Computed values

The (100) facet of HfIrSi2 (hafnium iridium silicide) in No. 31 (thickness t = 6.1 Å) was studied in revPBE (remark: doubtful: it includes the strain energy of another functional's geometry), where its surface energy equals 1.35 J/m².

Within PBE+D3, a 2D sheet of Sb2S3 in No. 166 (N = 2 layers) is found to have an ionization potential of 5.61 eV.

Within DFT (PBE), the (010) facet of Ta2O5 (tantalum oxide) in No. 59 (thickness t = 6.5 Å) (remark: doubtful: it includes the strain energy of another functional's geometry) is found to have a surface energy of 0.58 J/m².

InAlO3 (indium aluminum oxide) in No. 160 was studied in DFT (PBE) (remark: doubtful), where its hole mass (harmonic mean over directions) equals 1.536 m_e.

Within DFT-LDA, a Si-on-B substitution in a sheet of BN (x_Si = 6.25%) is found to have an ionization potential of 4.59 eV.

a (100)-oriented theta-Al2Cu surface (thickness t = 12.2 Å) was studied in DFT (r2SCAN), where its work function equals 4.49 eV.

Within DFT (PBEsol), the (010) facet of CoNiB2 (cobalt nickel boride) in No. 38 (thickness t = 5.7 Å) is found to have a work function of 5.02 eV.

In experiments on GaS (3-layer polytype, R3m), the band gap is 2.53 eV (nanostructure, optical). Within HSE06@PBE, a 2D sheet of GaS (gallium sulfide) in No. 160 (1 monolayer) is found to have a calculated band gap of 3.34 eV.

A 2D sheet of SnPt4Se10 (tin platinum selenide) in No. 12 (N = 2 layers) was studied in PBE+D3(BJ), where its calculated band gap equals 0.33 eV.

Within DFT (PBE), a (010)-oriented orthorhombic LiInSe2 surface (thickness t = 12.8 Å) is found to have an ionization potential of 6.03 eV.

Within DFT (r2SCAN), intermetallic Co2Pt3CuAl6 in No. 25 is found to have a density of states within about 0.4 eV of the Fermi level of 0.327 states/eV per atom.

Within PET-OMAD-S (machine-learned potential), a neutral As-on-P antisite defect in ordered InP0.5As0.25Sb0.25 in No. 25 (32-atom supercell, elemental reference states) is found to have a defect formation energy of -0.04 eV.

In experiments on the (110) surface of Mo (Im-3m), the work function is 4.95 eV ((110) face). Within DFT (PBE), the (110) surface of Mo in Im-3m (13.4 Å film) is found to have a work function of 4.53 eV.

Within DFT (r2SCAN), a (11-20)-oriented ordered Mg0.25Zn0.75S0.5Se0.5 surface in No. 156 (thickness t = 10.0 Å) (remark: doubtful: it includes the strain energy of another functional's geometry) is found to have a surface energy of 0.41 J/m².

Within r²SCAN+D3(BJ), ordered GaTe0.5Se0.5 in No. 187 is found to have a volume of 27.4 Å³ per atom.

Experimentally, the (111) surface of Ag (Fm-3m) has a work function of 4.72 eV (fcc, (111) face, photoelectric measurement). Within DFT (PBEsol), a (111)-oriented fcc Ag surface (thickness t = 4.8 Å) is found to have a work function of 4.68 eV.